Computed values

rhombohedral Ba3La4O9 (#146)
functional: DFT-PBEsol
remark: without LO-TO splitting
highest phonon wavenumber at q = 0 (without LO–TO splitting): 590 cm^-1

orthorhombic germania (#40)
functional: DFT-PBEsol
remark: without LO-TO splitting
highest phonon wavenumber at q = 0 (without LO–TO splitting): 915 cm^-1
experiment: GeO2 (rutile, P42/mnm): highest zone-centre phonon = 870 cm⁻¹ (B2g Raman)

FePdNi (I4mm)
functional: DFT-PBEsol
C12: 101.1 GPa
C13: 171.0 GPa
C33: 275.3 GPa
C44: 119.7 GPa
maximum local spin moment: 2.825 Bohr magnetons
ν_VRH: 0.316

Ar (Pm-3n), at 1.5 GPa
functional: RS-DDH
computed lowest direct bandgap: 13.52 eV
experiment: Ar (Fm-3m) at ambient pressure: band gap = 14.2 eV (exciton series limit in absorption and reflection)

scheelite-type lutetium arsenate
functional: DFT-r2SCAN
ε(0): 12.2

monoclinic AlScInN3 (#10)
functional: MACE-MPA-0 (machine-learned potential)
E_f: -0.85 eV atom⁻¹

monoclinic Al2Rh (#12)
functional: DFT-HSE06
remark: doubtful: it includes the strain energy of another functional's geometry
E_f: -0.76 eV atom⁻¹

trigonal silver aluminium sulfide (#156), -1.6% equibiaxial strain in (11-20)
functional: SOGGA
computed lowest direct bandgap: 2.022 eV
experiment: unstrained AgAlS2 (I-42d): band gap = 3.13 eV (single crystal, room-temperature gap)

inverse Heusler Ti2CoAl
functional: WC
net spin moment: 0.50 Bohr magnetons per atom

orthorhombic GaBAsSb (#24)
functional: DFT-PBEsol
average electron effective mass: 0.27 m0

monoclinic Al3In3SbAs5 (#8)
functional: BEEF-vdW
remark: doubtful: the gap is so narrow that the bands may be inverted
average electron effective mass: 0.18 m0

monoclinic Ta2Nb3W (#8)
functional: DFT-PBEsol
longitudinal sound velocity v_l (polycrystalline): 4.586 km s⁻¹
isotropic aggregate V_S: 1.998 km s⁻¹
Debye temperature derived from elastic moduli: 260.3 K

tetragonal RhNi2Sn (#123)
functional: HSEsol
remark: without LO-TO splitting
highest phonon wavenumber at q = 0 (without LO–TO splitting): 265 cm^-1

tetragonal AgPd2Sn (#99)
functional: DFT-HSE06
V/N: 17.5 Å³/atom

CsCuCdS2 (Cmme)
functional: TPSS
remark: doubtful
hole effective mass (harmonic mean over directions): 1.433 m0

tetragonal ZrTiGe (#129)
functional: DFT-PBEsol
E_f: -0.82 eV atom⁻¹